Computed values

HISS gives HgIn4As4Se (R3m) a calculated bandgap of 0.67 eV.
DFT-r2SCAN gives PbSn2ZnTe4 (C2/m) (lattice fixed to that of CdSn2ZnTe4) a DOS within ~0.2 eV of EF of 0.157 states/eV per atom.
DFT-r2SCAN predicts that PdAgNiSn2 (P3m1) has a volume per atom of 18.3 Å3/atom.
DFT (LDA) gives Ca4TiSiO8 (Cmmm) a calculated bandgap of 2.80 eV.
DFT-PBEsol predicts that LiCa4Al3N6 (Im-3m) has a K0 of 68 GPa.
DFT-r2SCAN predicts that ordered Mg0.75Zn0.25O (Pmmm) (+1.2% (001) biaxial strain) has an elastic strain energy of 3.016 meV per atom and a mean in-plane stress σ∥ (positive = tensile) of 4.463 GPa.
Measurements on CaPtAl (Pnma) find a volume of 19.82 Å³/atom (293 K, diffraction). AM05 gives CaPtAl (P4/nmm) a volume per atom of 20.5 Å3/atom.
DFT-PBEsol predicts that TaV3C2N2 (P3m1) (remark: without LO-TO splitting) has a highest Γ-point phonon frequency of 692 cm-1.
DFT-PBEsol predicts that Y3IrZn2 (P4/mmm) has a DOS within ~0.2 eV of EF of 0.686 states/eV per atom, a direction-averaged Drude plasma frequency of 4.136 eV, an ωp (basal plane) of 4.553 eV, a Drude ħω_p (c-axis component) of 3.137 eV, an orientation-averaged ρλ product of 14.22 10⁻¹⁶ Ω m² and a basal-plane ρλ of 12.10 10⁻¹⁶ Ω m².
DFT-HSE06 gives ordered CdS0.5Se0.25Te0.25 (P-4m2) a calculated lowest direct bandgap of 1.362 eV.
MACE-MPA-0 (machine-learned potential) predicts that ordered Ta0.8Nb0.2 (R-3m) has a volume per atom of 18.3 Å3/atom.
PET-MAD-S 1.6 (machine-learned potential) predicts that ordered YTe0.5Se1.5 (P-4m2) has a highest Gamma-point phonon wavenumber of the calculated cell of 192.9 cm-1 and a mixing energy relative to YTe2 and YSe2 in the P4/nmm structure of 7.619 meV per atom.
DFT-PBEsol gives Mg6ZnO7 (I4/mmm) (+1.6% (110) biaxial strain) a lowest ω_opt(Γ) (< 0 if imaginary) of 103.9 cm-1, an isotropic average of the lattice thermal conductivity tensor at 300 K of 16.59 W/m·K, a κph(300 K) perpendicular to the c axis of 19.73 W/m·K and an average lattice thermal conductivity of the isotopically pure crystal at 300 K of 17.28 W/m·K.
optB88-vdW gives BaAg2SiSe2S2 (Fmm2) a highest Gamma-point phonon wavenumber of the calculated cell of 491.1 cm-1.
LAK predicts that W3MoN4 (P-6m2) has a DOS within ~0.2 eV of EF of 0.503 states/eV per atom.
TM gives Al2PAs (Pmc21) (at 6 GPa) a calculated bandgap of 1.67 eV.
HISS gives In5GaAs2Sb4 (C2) a volume per atom of 31.0 Å3/atom.
DFT (LDA) predicts that ordered PdGe0.5Si0.5 (P4mm) has a DOS within ~0.2 eV of EF of 0.257 states/eV per atom.
DFT-PBEsol gives KAlSiO4 (I-4) (+2.4% (110) biaxial strain) an elastic strain energy of 5.537 meV per atom and a mean in-plane stress σ∥ (positive = tensile) of 2.357 GPa.
optPBE-vdW predicts that Sc2Ti4C3 (C2/m) has a calculated bandgap of 0.00 eV.
DFT-r2SCAN predicts that Sn5Pb3Si2 (Cm) has a DOS within ~0.2 eV of EF of 0.101 states/eV per atom.
DFT-PBEsol gives CsAgPbF6 (P312) (lattice fixed to that of CsNaPbF6) (remark: without LO-TO splitting) a highest Γ-point phonon frequency of 468 cm-1.
PET-OMAD-S (machine-learned potential) gives PdAg (Pm-3m) a formation energy from the elements of 0.02 eV atom⁻¹.
r2SCAN-L gives ZrRuN (P4/nmm) a formation energy from the elements of -1.10 eV atom⁻¹.
DFT-r2SCAN gives Sc3OsRuAu (I4/mmm) a ρ_calc of 9.994 g/cm3, an average distance from each atom to its closest neighbor of 2.776 Å, an a of 4.625 Å, a c lattice constant of 19.36 Å, an average distance between Ru and its 8 nearest neighbours of 2.776 Å and an average distance between Os and its 8 nearest neighbours of 2.776 Å.
DFT-r2SCAN gives IrRhPt10 (I4/mmm) (+1.5% (001) biaxial strain) (remark: without LO-TO splitting) a highest Γ-point phonon frequency of 201 cm-1.
MACE-MPA-0 (machine-learned potential) predicts that Ga2InB2P5 (Cm) has a formation energy from the elements of -0.12 eV atom⁻¹.
HSE12s predicts that ZrCuGe2 (P4/nmm) has a volume per atom of 16.5 Å3/atom.
DFT-r2SCAN gives Ba3Pd3Zn3AlSi2 (Cm) a lowest ω_opt(Γ) (< 0 if imaginary) of 42.39 cm-1.
DFT-PBEsol predicts that HfPtCuZn (F-43m) (on the lattice of TaPtCuZn) has a DOS within ~0.2 eV of EF of 0.528 states/eV per atom, an average band velocity magnitude at EF of 4.860 10⁵ m/s, a direction-averaged Drude plasma frequency of 4.972 eV and an orientation-averaged ρλ product of 10.49 10⁻¹⁶ Ω m².
r2SCAN+D3(BJ)-ATM gives BaSnF6 (R-3m) a formation energy from the elements of -3.39 eV atom⁻¹.
DFT-PBEsol gives K4CuP2S8 (P-1) a total magnetic moment per atom of 0.07 μB/atom.